Calculated properties

compound  symmetry  theory  result  experiment
C4H10S  P1  rVV10  electron effective mass 1.02 m0  -
MgMo5Te8  #216  B1WC  calculated Eg 0.82 eV  -
DyNiSb  #216  PBEsol  density 9.233 g/cm^3; average nearest-neighbor distance 2.716 Å; unit cell dimension a 6.272 Å; mean distance between the dysprosium site and the 4 closest atoms 2.716 Å  a = 6.298 Å (powder)
Ir3Fe3Cu2  Cmmm  PBEsol  volume per atom 12.4 Å^3/atom  -